Simulation summary

## YCo3B2 (P6/mmm)
DFT (r2SCAN) results
sound velocity, longitudinal: 7.28 km s⁻¹
v<sub>T</sub>: 4.33 km s⁻¹
Debye temperature (Θ<sub>D</sub>): 646 K
experiment: Debye temperature 573 K (calorimetric, specific heat)

## rock-salt ZrC (Fm-3m)
r2SCAN+rVV10 results
sound velocity, longitudinal: 8.41 km s⁻¹
v<sub>T</sub>: 5.14 km s⁻¹
Debye temperature (Θ<sub>D</sub>): 718 K
experiment: longitudinal speed of sound 8.24 km/s (298 K), Debye temperature 587 K (diffraction)

## tetragonal TlSe
r2SCAN+rVV10 results
sound velocity, longitudinal: 2.48 km s⁻¹
v<sub>T</sub>: 1.36 km s⁻¹
Debye temperature (Θ<sub>D</sub>): 147 K
experiment: Debye temperature 180 K (tetragonal)

## cubic CoSe<sub>2</sub> (Pa-3)
AM05 results
sound velocity, longitudinal: 5.52 km s⁻¹
v<sub>T</sub>: 3.22 km s⁻¹
Debye temperature (Θ<sub>D</sub>): 423 K
experiment: Debye temperature 345 K (calorimetric, low-temperature specific heat)

## γ′-Ni3Al (Pm-3m)
DFT (LDA) results
sound velocity, longitudinal: 6.61 km s⁻¹
v<sub>T</sub>: 3.46 km s⁻¹
Debye temperature (Θ<sub>D</sub>): 514 K
experiment: Debye temperature 462 K (from elastic constants, from measured elastic moduli)

## cubic KI (Fm-3m)
AM05 results
sound velocity, longitudinal: 2.39 km s⁻¹
v<sub>T</sub>: 1.35 km s⁻¹
Debye temperature (Θ<sub>D</sub>): 123 K
experiment: longitudinal speed of sound 2.536 km/s (rock salt, single crystal, 295 K, Hill average of single-crystal constants, ultrasonic pulse), transverse speed of sound 1.387 km/s (rock salt, single crystal, 298 K, Hill average of single-crystal constants, ultrasonic pulse), Debye temperature 131 K (single crystal)

## skutterudite CoSb<sub>3</sub>
rVV10 results
sound velocity, longitudinal: 4.56 km s⁻¹
v<sub>T</sub>: 2.72 km s⁻¹
Debye temperature (Θ<sub>D</sub>): 307 K
experiment: longitudinal speed of sound 4.76 km/s (skutterudite, 298 K, 99% dense), transverse speed of sound 2.83 km/s (skutterudite, 298 K, 99% dense), Debye temperature 319 K (skutterudite, 298 K, from elastic constants, 95% dense)

## geversite (PtSb<sub>2</sub>)
revPBE results
sound velocity, longitudinal: 4.09 km s⁻¹
v<sub>T</sub>: 2.29 km s⁻¹
Debye temperature (Θ<sub>D</sub>): 262 K
experiment: Debye temperature 325 K (single crystal, 300 K, calorimetric, approximate, n-type, n = 2.26e18 cm-3 at 77 K, heat capacity)

## paraelectric CsH<sub>2</sub>PO<sub>4</sub>
DFT (PBEsol) results
sound velocity, longitudinal: 3.39 km s⁻¹
v<sub>T</sub>: 1.77 km s⁻¹
Debye temperature (Θ<sub>D</sub>): 223 K

## C15 ZrV2 (Fd-3m)
vdW-DF2 results
sound velocity, longitudinal: 4.78 km s⁻¹
v<sub>T</sub>: 1.13 km s⁻¹
Debye temperature (Θ<sub>D</sub>): 147 K
experiment: Debye temperature 219 K (Laves phase, calorimetric)

## rhombohedral B4C (R-3m)
PBE+D3 results
sound velocity, longitudinal: 13.7 km s⁻¹
v<sub>T</sub>: 8.41 km s⁻¹
Debye temperature (Θ<sub>D</sub>): 1419 K
experiment: longitudinal speed of sound 13.7 km/s (ceramic), transverse speed of sound 8.65 km/s (ceramic, hot pressed, 99.5% dense, ultrasonic), Debye temperature 1370 K (calorimetric)

## antiperovskite MgNi<sub>3</sub>C
AM05 results
sound velocity, longitudinal: 6.49 km s⁻¹
v<sub>T</sub>: 3.10 km s⁻¹
Debye temperature (Θ<sub>D</sub>): 459 K
experiment: Debye temperature 284 K (calorimetric, T³ term of the low-temperature heat capacity)

## Ni3Sn-type Mg<sub>3</sub>Cd
DFT (r2SCAN) results
sound velocity, longitudinal: 4.71 km s⁻¹
v<sub>T</sub>: 2.67 km s⁻¹
Debye temperature (Θ<sub>D</sub>): 318 K
experiment: Debye temperature 290 K (measured at about half the Debye temperature)

## type-I clathrate K<sub>4</sub>Si<sub>23</sub>
PBE+D3 results
sound velocity, longitudinal: 7.84 km s⁻¹
v<sub>T</sub>: 4.71 km s⁻¹
Debye temperature (Θ<sub>D</sub>): 573 K
experiment: Debye temperature 577 K (type-I clathrate)

## cubic Ni (Fm-3m)
RPBE results
sound velocity, longitudinal: 5.87 km s⁻¹
v<sub>T</sub>: 3.21 km s⁻¹
Debye temperature (Θ<sub>D</sub>): 472 K
experiment: longitudinal speed of sound 5814 m/s (polycrystal, hard), transverse speed of sound 3.017 km/s (fcc, polycrystal), Debye temperature 450 K (face-centered cubic, calorimetric, low-temperature specific heat)

## zinc-blende CdS (F-43m)
revPBE+D3 results
sound velocity, longitudinal: 4.00 km s⁻¹
v<sub>T</sub>: 1.70 km s⁻¹
Debye temperature (Θ<sub>D</sub>): 193 K
experiment: CdS (hexagonal, P63mc): Debye temperature 215 K; CdS (hexagonal, class 6mm, P63mc): transverse speed of sound 1800 m/s (piezoelectrically stiffened shear mode v4D); CdS (hexagonal, point group 6mm, P63mc): longitudinal speed of sound 4500 m/s (single crystal, extensional mode)

## spinel CdCr<sub>2</sub>Se<sub>4</sub> (Fd-3m)
DFT (r2SCAN) results
sound velocity, longitudinal: 4.44 km s⁻¹
v<sub>T</sub>: 2.24 km s⁻¹
Debye temperature (Θ<sub>D</sub>): 262 K
experiment: Debye temperature 237 K (polycrystal, calorimetric, low-temperature heat capacity)

## rock-salt KCl (Fm-3m)
r2SCAN+D3 results
sound velocity, longitudinal: 4.16 km s⁻¹
v<sub>T</sub>: 2.31 km s⁻¹
Debye temperature (Θ<sub>D</sub>): 235 K
experiment: longitudinal speed of sound 3.88 km/s (sylvite), transverse speed of sound 2.19 km/s (300 K, isotropic average from single-crystal constants), Debye temperature 230 K (low-temperature value)

## rhombohedral Sb
r2SCAN+D4 results
sound velocity, longitudinal: 3.39 km s⁻¹
v<sub>T</sub>: 2.06 km s⁻¹
Debye temperature (Θ<sub>D</sub>): 204 K
experiment: longitudinal speed of sound 3.14 km/s (298 K), transverse speed of sound 1800 m/s (α-As type), Debye temperature 211 K (low-temperature value)

## wurtzite BeO (P63mc)
optB86b-vdW results
sound velocity, longitudinal: 11.9 km s⁻¹
v<sub>T</sub>: 7.24 km s⁻¹
Debye temperature (Θ<sub>D</sub>): 1246 K
experiment: longitudinal speed of sound 12.15 km/s (298 K), transverse speed of sound 7.279 km/s (wurtzite, 298 K, Hill average of single-crystal elastic constants, ultrasonic pulse), Debye temperature 1173 K

## hexagonal PbTaSe<sub>2</sub> (P-6m2)
LAK results
sound velocity, longitudinal: 3.22 km s⁻¹
v<sub>T</sub>: 1.69 km s⁻¹
Debye temperature (Θ<sub>D</sub>): 178 K
experiment: Debye temperature 144 K (single crystal, calorimetric, low-temperature heat capacity)

## Au (Fm-3m)
SCAN results
sound velocity, longitudinal: 3.13 km s⁻¹
v<sub>T</sub>: 0.890 km s⁻¹
Debye temperature (Θ<sub>D</sub>): 116 K
experiment: longitudinal speed of sound 3240 m/s (293 K, hard-drawn), transverse speed of sound 1200 m/s (293 K, hard-drawn), Debye temperature 164 K (calorimetric, from T-cubed law below 20 K)

## galena (PbS) (Fm-3m)
DFT (PBE) results
sound velocity, longitudinal: 3.57 km s⁻¹
v<sub>T</sub>: 2.03 km s⁻¹
Debye temperature (Θ<sub>D</sub>): 218 K
experiment: longitudinal speed of sound 3460 m/s (NaCl type), transverse speed of sound 1910 m/s (NaCl type), Debye temperature 229 K (from elastic constants)

## cyclohexasulfur (S)
vdW-DF2 results
sound velocity, longitudinal: 3.06 km s⁻¹
v<sub>T</sub>: 1.69 km s⁻¹
Debye temperature (Θ<sub>D</sub>): 182 K
experiment: S (α, orthorhombic, Fddd): Debye temperature 527 K (298 K)

## NiTa2O6 (P42/mnm)
r2SCAN+U results
sound velocity, longitudinal: 6.33 km s⁻¹
v<sub>T</sub>: 3.37 km s⁻¹
Debye temperature (Θ<sub>D</sub>): 488 K

## chalcopyrite CdGeAs<sub>2</sub>
DFT (PBE) results
sound velocity, longitudinal: 4.09 km s⁻¹
v<sub>T</sub>: 2.26 km s⁻¹
Debye temperature (Θ<sub>D</sub>): 250 K
experiment: longitudinal speed of sound 3.78 km/s, Debye temperature 253 K (single crystal)

## rock-salt NbC (Fm-3m)
vdW-DF3-opt2 results
sound velocity, longitudinal: 8.72 km s⁻¹
v<sub>T</sub>: 5.20 km s⁻¹
Debye temperature (Θ<sub>D</sub>): 762 K
experiment: Debye temperature 761 K (calorimetric, per gram-atom basis, average or preferred value, low-temperature heat capacity)

## rock-salt NaBr (Fm-3m)
LAK results
sound velocity, longitudinal: 3.66 km s⁻¹
v<sub>T</sub>: 2.15 km s⁻¹
Debye temperature (Θ<sub>D</sub>): 239 K
experiment: longitudinal speed of sound 3.33 km/s (NaCl structure, polycrystal, derived from elastic constants and density, VRH average), transverse speed of sound 1.89 km/s (at 298 K), Debye temperature 225 K (from elastic constants at 4.2 K)

## YbIn3 (Pm-3m)
LAK results
sound velocity, longitudinal: 3.28 km s⁻¹
v<sub>T</sub>: 1.94 km s⁻¹
Debye temperature (Θ<sub>D</sub>): 216 K

## tetragonal Fe<sub>2</sub>As (P4/nmm)
optB88-vdW results
sound velocity, longitudinal: 4.85 km s⁻¹
v<sub>T</sub>: 2.11 km s⁻¹
Debye temperature (Θ<sub>D</sub>): 300 K
experiment: Debye temperature 296 K (polycrystal, calorimetric, low-temperature specific heat)

## yttrium iron garnet (Y<sub>3</sub>Fe<sub>5</sub>O<sub>12</sub>)
r2SCAN+rVV10 results
sound velocity, longitudinal: 7.18 km s⁻¹
v<sub>T</sub>: 3.80 km s⁻¹
Debye temperature (Θ<sub>D</sub>): 557 K
experiment: longitudinal speed of sound 7.29 km/s (garnet, 293 K), transverse speed of sound 3.886 km/s (garnet, cubic, 293 K, Hill average of single-crystal constants, ultrasonic pulse), Debye temperature 560 K (from elastic constants)

## monoclinic Cu2GeS3 (Cc)
SCAN results
sound velocity, longitudinal: 5.45 km s⁻¹
v<sub>T</sub>: 2.89 km s⁻¹
Debye temperature (Θ<sub>D</sub>): 362 K
experiment: longitudinal speed of sound 5.66 km/s (298 K, ultrasonic), Debye temperature 252 K